Formula, Symmetry, Case, Theory, Remark, Result, lab value
PtIrGe2, Pmn2_1, -, DFT-LDA, -, a 3.646 Å; unit cell dimension b 5.487 Å; c-axis lattice parameter 6.144 Å; mass per unit volume 14.39 g cm⁻³; mean nearest-neighbor separation 2.450 Å; shortest nearest-neighbor distance 2.436 Å, -
Co3PtSi4, Amm2, "Pd-on-Co substitution (12-fold site), 1 of 12 replaced", DFT (PBEsol), -, a 3.242 Å; unit cell dimension b 6.115 Å; c-axis lattice parameter 9.691 Å; average distance from the dopant site to its 12 nearest neighbors 2.699 Å; per-atom volume change ΔV/V_0 2.199 %, -
TiNi2Al, Fm-3m, -, DFT (PBEsol), -, a 5.827 Å, a = 5.87 Å
La2Na2Si3O10, I4/mmm, "F-on-O substitution (site 2 of 4), dopant: F, 5%", r2SCAN meta-GGA, -, a 3.538 Å; c-axis lattice parameter 29.46 Å; mean shortest interatomic distance from the doping site 1.761 Å; per-atom volume change ΔV/V_0 0.878 %, -
Al2GaIn2P5, I-4m2, -, DFT (PBEsol), -, a 3.973 Å; c-axis lattice parameter 28.17 Å, -
GeSb2Se2Te2, R3m, "Ga-on-Ge substitution, 1 of 4 replaced", rev-vdW-DF2, -, a 4.146 Å; c-axis lattice parameter 39.67 Å; average distance from the dopant site to its 3 nearest neighbors 2.668 Å; per-atom volume change ΔV/V_0 -0.571 %, -
AlGaN2, Pm, "C-on-N substitution (site 3 of 8), dopant: C, 12.5%", DFT (PBE), -, a 5.529 Å; unit cell dimension b 3.143 Å; c-axis lattice parameter 10.62 Å; average distance from the dopant site to its 4 nearest neighbors 1.999 Å; per-atom volume change ΔV/V_0 1.323 %, -
BC8 carbon, -, "Ga at a substitutional site, 1 of 32 replaced", DFT (PBEsol), -, a 4.535 Å; average distance from the dopant site to its 4 nearest neighbors 1.869 Å; per-atom volume change ΔV/V_0 5.644 %, -
Pt4GeSi3, Pm, "Sb-on-Si substitution (site 2 of 3), 1 of 12 replaced", DFT (PBEsol), -, a 5.785 Å; unit cell dimension b 3.607 Å; c-axis lattice parameter 5.975 Å; average distance from the dopant site to its 8 nearest neighbors 2.803 Å; per-atom volume change ΔV/V_0 2.382 %, -
TaMoS2Se2, P3m1, "Cl substituting for S (next to 3 Mo), under -1.5% of biaxial strain in the (0001) plane, 25% Cl", PBE+D3(BJ), -, a 3.241 Å; average distance from the dopant site to its 3 nearest neighbors 2.544 Å; per-atom volume change ΔV/V_0 0.233 %, -
SnAu5, R32, "Ga-on-Sn substitution, 1 of 4 replaced", DFT (PBEsol), -, a 5.021 Å; c-axis lattice parameter 14.52 Å; average distance from the dopant site to its 12 nearest neighbors 2.879 Å; per-atom volume change ΔV/V_0 -1.355 %, -
LaMg2Te3F, P-6m2, "(0001) biaxial strain ε_∥ = +1.6%, ordered-cell indexing", DFT (PBEsol), -, a 4.290 Å; c-axis lattice parameter 11.10 Å, -
γ-cuprous bromide, -, -, DFT (PBEsol), -, a 5.609 Å, "a = 5.69 Å (zinc blende, 300 K, X-ray diffraction)"
low cristobalite (silicon dioxide), -, -, r2SCAN meta-GGA, -, a 4.990 Å; c-axis lattice parameter 6.932 Å; mass per unit volume 2.312 g cm⁻³; mean nearest-neighbor separation 1.612 Å; shortest nearest-neighbor distance 1.612 Å, "a = 4.97, c = 6.94 Å (low-cristobalite), density = 2.26 g/cm³ (cristobalite, X-ray density, phase in fly ash sintered at 1200 C, X-ray diffraction)"
IrWO4, Cmmm, "In-on-W substitution, 1 of 4 replaced", DFT (PBE), -, a 6.572 Å; unit cell dimension b 6.662 Å; c-axis lattice parameter 3.160 Å; average distance from the dopant site to its 6 nearest neighbors 2.176 Å; per-atom volume change ΔV/V_0 1.704 %, -
boron nitride, P-6m2, -, rVV10, -, a 2.520 Å; mass per unit volume 2.280 g cm⁻³; mean nearest-neighbor separation 1.455 Å; average interlayer distance d 3.287 Å, "a = 2.504, c = 6.674 Å (α-BN, graphite type); BN (phase not stated): density = 2.3 g/cm³ (ceramic, 298 K)"
Ga2PSb, R3m, "Ge-on-Ga substitution (next to 1 P and 3 Sb), 1 of 16 replaced", DFT (PBEsol), -, a 4.105 Å; c-axis lattice parameter 40.11 Å; average distance from the dopant site to its 4 nearest neighbors 2.558 Å; per-atom volume change ΔV/V_0 0.770 %, -
Ni2CaSi, P6_3/mmc, -, DFT (PBEsol), -, a 3.946 Å; c-axis lattice parameter 9.726 Å; mass per unit volume 4.699 g cm⁻³; mean nearest-neighbor separation 2.441 Å; shortest nearest-neighbor distance 2.312 Å, "a = 4.004, c = 9.886 Å (diffraction)"
In3PAsSb, P3m1, -, DFT (PBEsol), -, a 4.355 Å; c-axis lattice parameter 10.71 Å; mass per unit volume 5.402 g cm⁻³; mean nearest-neighbor separation 2.626 Å; shortest nearest-neighbor distance 2.543 Å, -
MoSi, P2_13, "Bi-on-Si substitution, dopant: Bi, 6.25%", r2SCAN meta-GGA, -, a 4.904 Å; average distance from the dopant site to its 13 nearest neighbors 2.912 Å; per-atom volume change ΔV/V_0 2.680 %, -
AlGa2As2Sb, Pmn2_1, "Ge-on-Sb substitution, 1 of 4 replaced", DFT (PBEsol), -, a 4.018 Å; unit cell dimension b 12.31 Å; c-axis lattice parameter 5.867 Å; average distance from the dopant site to its 4 nearest neighbors 2.469 Å; per-atom volume change ΔV/V_0 -1.881 %, -
Heusler VMn2Al, Fm-3m, -, DFT (PBEsol), doubtful, a 5.742 Å, a = 5.932 Å (L2_1)
indium(III) arsenide, -, "Se-on-As substitution, 1 of 16 replaced", DFT (PBE), -, a 6.199 Å; average distance from the dopant site to its 4 nearest neighbors 2.788 Å; per-atom volume change ΔV/V_0 1.246 %, -
tricobalt tetroxide, I4_1/amd, -, DFT (PBEsol), -, a 5.643 Å; c-axis lattice parameter 7.984 Å, -